DFT results

Task: estimate the band alignment in G0W0 (on r²SCAN's bands) result for the (10-10) surface of TlBiO3 (R3c).
Answer: E_vac − E_VBM at the G0W0 level 6.51 eV and G0W0 electron affinity of the most stable surface 4.00 eV

Task: estimate the band alignment in G0W0 (on r²SCAN's bands) result for ordered Sb2Te1.5S1.5 (100) (Cm, #8) (remark: from the mean of two unlike faces).
Answer: E_vac − E_VBM at the G0W0 level 5.14 eV and G0W0 electron affinity of the most stable surface 4.85 eV

Q: What does band alignment in G0W0 (on r²SCAN's bands) give for scheelite-type barium molybdate (001) (I41/a, #88)?
A: The E_vac − E_VBM at the G0W0 level is 8.46 eV and the G0W0 electron affinity of the most stable surface is 1.88 eV.

Q: What does G₀W₀@r²SCAN, with the vacuum from r²SCAN give for the (20-1) surface of SbB3O6 (C2)?
A: The E_vac − E_VBM at the G0W0 level is 9.37 eV and the electron affinity χ at the G_0W_0 level is 2.82 eV.

Task: estimate the band alignment in G0W0 (on r²SCAN's bands) result for ScBiO4 (101) (P2/c, #13) (remark: about 1.3 eV less on a face of like energy).
Answer: E_vac − E_VBM at the G0W0 level 8.03 eV and G0W0 electron affinity of the most stable surface 5.28 eV

Task: estimate the band alignment in G0W0 (on r²SCAN's bands) result for the (010) surface of orthorhombic BeSiN2 (Pna21).
Answer: E_vac − E_VBM at the G0W0 level 8.45 eV and G0W0 electron affinity of the most stable surface 1.04 eV

Q: What does band alignment in G0W0 (on r²SCAN's bands) give for As4Se2S3 (010) (C2/c, #15) (remark: the crystal distorts in a learned potential)?
A: The E_vac − E_VBM at the G0W0 level is 5.86 eV and the G0W0 electron affinity of the most stable surface is 4.21 eV.

Q: What does band alignment in G0W0 (on r²SCAN's bands) give for 2H-gallium(II) sulfide (0001)?
A: The E_vac − E_VBM at the G0W0 level is 6.66 eV and the electron affinity χ at the G_0W_0 level is 3.91 eV.
In experiments on GaS (P63/mmc), the ionisation energy is 6.5 eV (ultraviolet photoemission in ultrahigh vacuum).